Simulation summary

BiCdO2I in Amm2 by HSE => theoretical band gap Eg 2.58 eV; vs lab value: BiCdO2I (alloy, I4/mmm): band gap 2.52 eV (nanostructure, optical absorption edge)
NaLiTa2O6 in Immm, temperature: 800 by PET-MAD, by classical dynamics at 300 K => αL(300 K) from MD with a universal MLIP 15.7 ×10⁻⁶ K⁻¹
CsVF3 in P63/mmc by r²SCAN => calculated density 4.42 g/cc, energy relative to competing phases 7 meV/atom, energy of cohesion 4.65 eV/atom
BaAu2O4 in I41/a by r²SCAN => atomic volume 15.4 Å3/atom; vs lab value: volume 15.14 Å³/atom (diffraction)
LaLuS3 in Cmcm by r²SCAN => energy to release solid elemental sulfur 2.59 eV per S atom, mass fraction released as S in the first step 2.0 %
Sm2Zn6Ge3 in P-62m by GGA-PBE => atomic volume 18.7 Å3/atom; vs lab value: volume 18.48 Å³/atom (diffraction)
SrPd3H in Pm-3m by r²SCAN => calculated density 8.95 g/cc, energy of cohesion 3.69 eV/atom, Fermi-level density of states 0.224 per eV per atom
LiLaIrO5 in P-1 by r²SCAN => magnetic moment per atom 0.00 μB per atom
NaGdSe2 in R-3m by GGA-PBE => site magnetic moment (max.) 6.90 Bohr magnetons, magnetisation μ0M 0.00 T, energy by which FM order is favored over the best competing order -5 meV per magnetic atom
Sr2LuNbO6 in P21/c by an optimally tuned hybrid (PBE-based) => short-range HFX fraction αSR (tuned) 24.9 %, second central moment of the Wannier function used in the tuning procedure 1.27 Å²
MnSO4 in I-42m by r2SCAN+U => calculated density 3.75 g/cc, energy relative to competing phases 55 meV/atom; vs lab value: MnSO4 (α, Cmcm): density 3.47 g/cm³ (X-ray density, from lattice constants)
Mg2NbNi3Sb3 in I-4m2 by GGA-PBE => calculated density 6.78 g/cc, energy of cohesion 3.98 eV/atom, Fermi-level density of states 0.21 per eV per atom